| Formula | Space group | Method | V/N [Å³/atom] | experiment |
|---|---|---|---|---|
| Sr$_{2}$Bi$_{2}$S$_{5}$ | P-3m1, No. 164 | HSE06+D3 | 25 | - |
| AgAu | R-3m, No. 166 | r²SCAN+rVV10 | 17 | - |
| Ag8Hg3Ge4RuTe8S8 | C2 | r²SCAN+rVV10 | 26 | - |
| Sr6HfO8 | Fm-3m | HSE | 17 | - |
| Ti$_{3}$Co$_{4}$Ga | P4/mmm, No. 123 | r²SCAN | 13 | - |
| 2H-silver indium oxide | P6$_{3}$/mmc, No. 194 | r²SCAN | 15 | AgInO2 (R-3m): volume 14.63 Å³/atom (diffraction) |
| Th6Mn23-type Lu$_{6}$Fe$_{23}$ | - | r²SCAN+rVV10 | 14 | - |
| Tb$_{4}$InSe$_{3}$ | I4/mmm, No. 139 | r²SCAN+rVV10 | 25 | - |
| NiGaAlO$_{4}$ | Imma, No. 74 | r²SCAN | 10 | - |
| DyCuGa | C2/m, No. 12 | r²SCAN | 19 | - |
| Cd$_{4}$BeTe$_{5}$ | I-4, No. 82 | r²SCAN | 32 | - |
| Sr$_{2}$Sc$_{2}$O$_{5}$ | Ima2, No. 46 | r²SCAN+rVV10 | 15 | - |
| La$_{2}$Te$_{5}$ | Cmcm, No. 63 | r²SCAN+D4 | 32 | - |
| strontium aluminate | R-3m, No. 166 | r²SCAN | 20 | SrAl2O4 (P21): volume 13.71 Å³/atom (diffraction) |
| Zn4Sn3MoP16O48 | P1 | PBE0 | 15 | - |
| Bi$_{2}$FeAlO$_{6}$ | Pc, No. 7 | r²SCAN | 13 | - |
| YZr26P27 | Fm-3m | r²SCAN | 19 | - |
| BaSrLuBiO$_{6}$ | Pc, No. 7 | r²SCAN+rVV10 | 15 | - |
| Hf$_{2}$N$_{2}$S | P-3m1, No. 164 | r²SCAN | 14 | - |
| Fe8Al | R-3 | r²SCAN | 12 | - |
| SrCuN | Pnma, No. 62 | r²SCAN | 18 | volume 17.92 Å³/atom (diffraction) |
| Y$_{3}$BiS$_{6}$ | P2$_{1}$/m, No. 11 | r²SCAN | 24 | - |
| barysilite-type Pb$_{3}$Si$_{2}$O$_{7}$ | - | r²SCAN | 16 | volume 15.90 Å³/atom (diffraction) |
| Ag$_{2}$HgGeTeSe$_{3}$ | Cm, No. 8 | r²SCAN+rVV10 | 27 | - |